{"compound": "CdSiN2", "space_group": "R3m", "method": "MACE-MPA-0 (machine-learned potential)", "average volume per atom [Å³ per atom]": 12.6}
{"compound": "La7Pt3", "space_group": "P63mc", "method": "r²SCAN", "average volume per atom [Å³ per atom]": 30.7}
{"compound": "4H-carborundum", "system": "(0001) plane strained biaxially by +1.5%", "method": "PBEsol+D3", "average volume per atom [Å³ per atom]": 10.6, "lab value": "unstrained SiC (R3m): volume = 10.36 Å³/atom (diffraction)"}
{"compound": "tetragonal InScPI", "space_group": "P4mm", "method": "DFT-LDA", "average volume per atom [Å³ per atom]": 28.6}
{"compound": "trigonal AlGa3N4", "space_group": "P3m1", "system": "uniaxial strain ε = -2.25% along [11-20]", "method": "PET-OMAD-S (machine-learned potential)", "average volume per atom [Å³ per atom]": 11.0}
{"compound": "tetragonal MoPdGe", "space_group": "P4/nmm", "method": "GGA-PBE", "average volume per atom [Å³ per atom]": 16.2}
{"compound": "tetragonal Sc2Al2Sn", "space_group": "P4/mbm", "method": "PET-OMat-S (machine-learned potential)", "average volume per atom [Å³ per atom]": 20.8}
{"compound": "rhombohedral In3GaSe2S2", "space_group": "R3m", "system": "(0001) plane strained biaxially by +2.4%", "method": "r2SCAN+D3(BJ)", "average volume per atom [Å³ per atom]": 27.4}
{"compound": "trigonal Ni6AuCu2Sn3", "space_group": "P-3m1", "system": "(0001) plane strained biaxially by +2%", "method": "LAK", "average volume per atom [Å³ per atom]": 14.6}
{"compound": "orthorhombic SnPbZrNbO6", "space_group": "Imm2", "method": "GGA-PBEsol", "average volume per atom [Å³ per atom]": 13.9}
{"compound": "InBSb2", "space_group": "P3m1", "method": "PET-OMat-S (machine-learned potential)", "average volume per atom [Å³ per atom]": 25.8}
{"compound": "BaCaO2", "space_group": "P4/mmm", "method": "rigid-ion Morse (force field)", "average volume per atom [Å³ per atom]": 17.5}